Simulation summary

Q: What does r2SCAN meta-GGA give for AgBiP2S6 [P-1, triclinic] (remark: it relaxed far from the starting structure)?
A: The volume per atom is 23 Å³/atom.
In the lab, it shows a volume of 21.67 Å³/atom (293 K, diffraction).

Task: estimate the PBE0 result for HoMnO3 [P63cm].
Answer: volume per atom 12 Å³/atom
As measured, it has a volume of 12.43 Å³/atom (diffraction).

Task: estimate the vdW-DF3-opt2 result for NaSc(SeO3)2 [Pnma, orthorhombic].
Answer: volume per atom 14 Å³/atom
Experiment gives it a volume of 14.24 Å³/atom (298 K, diffraction).

Task: estimate the DFT-LDA result for CuN3 [I41/a].
Answer: volume per atom 11 Å³/atom

Task: estimate the PBEsol, at 300 K with vibrations, on the crystal relaxed again in that result for B1 rubidium chloride.
Answer: volume per atom 36 Å³/atom
In the lab, RbCl (Fm-3m) shows a volume of 35.60 Å³/atom (diffraction).

Task: estimate the rVV10 result for palladium silicide [P-62m, hexagonal].
Answer: volume per atom 15 Å³/atom
As measured, it has a volume of 13.94 Å³/atom (diffraction).

Task: estimate the vdW-DF3-opt2 result for A15 Mo3Al.
Answer: volume per atom 15 Å³/atom

Task: estimate the rev-vdW-DF2 result for Bi6Cu3S10I [Pnma, orthorhombic].
Answer: volume per atom 24 Å³/atom
Experiment gives Bi6Cu3S10I (Pnma) a volume of 23.98 Å³/atom (296 K, diffraction).

Q: What does MACE-MPA-0 (a learned potential that was trained on PBE), at its own relaxed structure and not DFT's give for gamma′-Fe4N [Pm-3m]?
A: The volume per atom is 11 Å³/atom.
When Fe4N (P-43m) is measured, the volume is 10.89 Å³/atom (diffraction).

Q: What does DFT (PBE) give for EuIr2Si2 [I4/mmm, tetragonal]?
A: The volume per atom is 17 Å³/atom.
As measured, it has a volume of 16.78 Å³/atom (diffraction).

Task: estimate the MACE-MPA-0 (a learned potential that was trained on PBE), at its own relaxed structure and not DFT's result for Fe2P-type Pt2Ge [P-62m].
Answer: volume per atom 16 Å³/atom

Task: estimate the vdW-DF3-opt2 result for bismuth manganite [C2/c, monoclinic].
Answer: volume per atom 12 Å³/atom